DFT results

- Fe₃Ni₇ (space group C2/m): DFT (PBEsol) magnetization M 1.25 μB/atom; vs experimental value: Fe0.3Ni0.7 (alloy, Fm-3m): saturation moment per atom 1.26 μB (magnetisation)
- Mn₂PbAl (space group P4/mmm): DFT (LDA) (remark: doubtful: the cells may differ in a second way, such as a distortion that only some of them made, so their differences needn't come from the stated change) magnetization M 1.58 μB/atom
- Eu₂BiSb₂ (space group Immm), uniaxial strain ε = -1% along [010]: BEEF-vdW magnetization M 2.75 μB/atom
- U2NBiSe2 (space group P-4m2): DFT (PBEsol) magnetization M 0.81 μB/atom
- Fe₆PtPd (space group Fm-3m), uniaxial strain ε = +1% along [001]: MS2 magnetization M 2.22 μB/atom
- V₂Ni₃Pd₃ (space group Fmmm), lattice parameters set to V₂Pd₃Au₃ values: WC magnetization M 0.32 μB/atom
- Fe4CoNi15 (space group P4/mmm), -2% uniaxial strain along [110]: HISS magnetization M 1.38 μB/atom
- iron palladium (space group R-3m): rMS-RPBEl magnetization M 1.68 μB/atom; vs experimental value: Fe0.5Pd0.5 (alloy, Fm-3m): saturation moment per atom 1.586 μB
- Ir4Co (space group R-3m): N12 magnetization M 0.31 μB/atom
- NiTaF₆ (space group Fm-3m), lattice parameters set to PdTaF₆ values: DFT (r2SCAN) magnetization M 0.13 μB/atom
- MgCdCo₂Te₄ (space group I-4m2): DFT (PBEsol) magnetization M 0.12 μB/atom
- Ba₂RuFeO₆ (space group Fm-3m), +1.5% strain along [111], no Poisson relaxation: DFT (r2SCAN) magnetization M 0.80 μB/atom
- RbPrS₂ (space group R-3m), (0001) in-plane biaxial strain of +1.5%, no out-of-plane cell relaxation: PBEsol+U+SOC (remark: doubtful: the run may have ended in a false, metastable or unconverged electronic or spin state) magnetization M 0.49 μB/atom
- Ba₂RuFeS₆ (space group Fm-3m): DFT (PBEsol) magnetization M 0.55 μB/atom
- Mg₃HfTi₂Ag₆ (space group Cmmm), uniaxial strain ε = -1% along [100]: DFT (PBEsol) magnetization M 0.16 μB/atom
- Mn₂Pt₅Co (space group P3m1), +1.5% isotropic strain within the (0001) plane: DFT (PBEsol) magnetization M 1.22 μB/atom
- WIr₂Co (space group I4/mmm), ↑↑↓↓ spin order: DFT (LDA) magnetization M 0.00 μB/atom
- Sr2Fe3O3S2 (space group Pbam): DFT (PBEsol) magnetization M 1.07 μB/atom
- C15 uranium dialuminide, uniaxial strain ε = +0.8% along [001]: DFT (PBEsol) magnetization M 0.77 μB/atom
- CrPt4PdP (space group P4/mmm): DFT (r2SCAN) magnetization M 0.49 μB/atom
- CoPt2Ni5 (space group I4/mmm), +0.75% uniaxial strain along [001]: OFR2 magnetization M 0.71 μB/atom
- Pd7Co (space group I4/mmm): DFT (LDA) (remark: not the ground state) magnetization M 0.00 μB/atom
- ScFeSb (space group P6₃mc), FM: SOGGA magnetization M 0.46 μB/atom
- NiRhPdGa (space group F-43m), -1% isotropic strain within the (001) plane: DFT (PBEsol) magnetization M 0.20 μB/atom